| formula | space group | system | experiment | method | average volume per atom [Å^3/atom] |
|---|---|---|---|---|---|
| Mg5ZnSe3Te3 | P3m1, no. 156 | -1.5% biaxial strain in the (11-20) plane | - | DFT-HSE06 | 29 |
| CoSe2 | C2/m, no. 12 | at 3 GPa | CoSe2 (Pa-3) at ambient pressure: volume 16.76 Å³/atom (diffraction) | DFT-HSE06 | 16 |
| CaZrN2 | P4/nmm | - | - | DFT-HSE06 | 16 |
| Ta8Pb | I4/mmm, no. 139 | - | - | DFT-r2SCAN | 19 |
| Sm2O2Se | P-3m1 | - | volume 18.36 Å³/atom (diffraction) | DFT-HSE06 | 19 |
| Cu2InBO4 | I-4, no. 82 | - | - | SevenNet-0 (machine-learned potential) | 11 |
| La4Au3Ge | Pmm2 | - | - | mBEEF | 27 |
| Pd2CuSn | P4/mmm | at 6 GPa | - | DFT-r2SCAN | 15 |
| BaLa2MgS5 | I4/mcm, no. 140 | - | - | DFT-PBEsol | 24 |
| Ga4Bi2SeS | I-4m2, no. 119 | - | - | DFT-r2SCAN | 23 |
| HfZrSn2As2 | P4mm | - | - | SevenNet-l3i5 (machine-learned potential) | 21 |
| K2CuAuI6 | I4/mmm, no. 139 | - | - | DFT-PBEsol | 37 |
| MnPtS4 | C2/m, no. 12 | - | - | rev-vdW-DF2 | 18 |
| TiTa2Cu | P4mm, no. 99 | - | - | DFT-PBEsol | 16 |
| GaAlAs2 | P-4m2, no. 115 | - | - | AM05 | 23 |
| Ge2SnSi3C6 | P1, no. 1 | - | - | DFT-HSE06 | 12 |
| LuTiNO2 | Imma | - | - | DFT-PBEsol | 11 |
| TaCo | Pnma | - | - | DFT-PBEsol | 14 |
| Zr2TiPt4Si4 | Immm, no. 71 | -1.2% uniaxial strain along [010] | - | DFT-r2SCAN | 16 |
| Ta2Nb2C5 | Cm | - | - | DFT-PBEsol | 12 |
| LaScPd2InGa | Cm, no. 8 | - | - | DFT-r2SCAN | 21 |
| TaW5Mo | Fmm2, no. 42 | - | - | DFT-HSE06 | 16 |
| BAl6P2As5 | Imm2 | - | - | DFT-r2SCAN | 21 |
| orthorhombic NiGe | Pnma, no. 62 | -1% biaxial strain in the (001) plane | unstrained NiGe (Pnma): volume 13.40 Å³/atom (diffraction) | PET-OMAD-S (machine-learned potential) | 13 |